DFT results

formula & symmetry & system & functional & remark & result & expt. \\
\hline
Ga3AlSb2As2 & Pmm2 & +3% biaxial strain in the (100) plane & r2SCAN & - & longest distance from Al to its first shell of neighbours 2.689 Å; strain normal to the (100) plane -1.385 % & - \\
rhombohedral BaTiO$_{3}$ & - & +3% equibiaxial strain in (0001) & LDA+SOC & - & calculated smallest direct gap 3.161 eV & unstrained BaTiO3 (tetragonal, P4mm): smallest direct gap = 3.05 eV (single crystal, 298 K, from k^2 extrapolation, optical absorption edge) \\
gallium aluminum nitride Ga$_{5}$AlN$_{6}$ & Cm & under biaxial strain of +4.5% in the (100) plane, other dimensions fixed & GFN1-xTB (tight binding) & - & energy relative to the unstrained cell 34.27 meV/atom; mean in-plane stress, positive in tension 8.601 GPa & - \\
SnSi$_{4}$C$_{5}$ & I$\bar{4}$m2 & at 15 gigapascals & GFN1-xTB (tight binding) & - & volume 10.9 Å³/atom & - \\
Cd$_{3}$ZnSSe$_{3}$ & Pm & - & PET-OMat-S (machine-learned potential) & - & energy of formation -0.64 eV/atom & - \\
silver thorium copper sulfide AgThCuS$_{3}$ & Cmcm & in the KThCuS$_{3}$ lattice & optB86b-vdW & - & calculated band gap 1.78 eV & - \\
titanium rhenium silicide TiReSi & P$\bar{6}$2m & +3% uniaxial strain parallel to [0001] & PBE & - & volume 14.7 Å³/atom & - \\
ScCu$_{2}$ intermetallic & I4/mmm & - & PBEsol & - & density of states within about 0.2 eV of the Fermi level 0.385 states/eV per atom; mean Fermi velocity 5.022 10⁵ m/s; melting point 1099 K & melting point = 1263 K \\
Ge3Si3N8 & P-6 & +1.5% biaxial strain in the (0001) plane & PBE0@PBE & - & calculated band gap 5.14 eV & - \\
nickel silicide NiSi & Pmmn & -0.75% uniaxial strain parallel to [100] & PBEsol & - & density of states within about 0.2 eV of the Fermi level 0.272 states/eV per atom; mean Fermi velocity 5.900 10⁵ m/s; energy relative to the unstrained cell 0.180 meV/atom; uniaxial stress, positive in tension -0.667 GPa & - \\
Mo$_{2}$Ru$_{3}$ intermetallic & R$\bar{3}$m & - & revTPSS & doubtful: it includes the strain energy of another functional's geometry & energy of formation 0.18 eV/atom & - \\
hafnium molybdenum nitride Hf$_{2}$MoN$_{3}$ & Immm & at 12 gigapascals & WC & - & density of states within about 0.2 eV of the Fermi level 0.350 states/eV per atom & - \\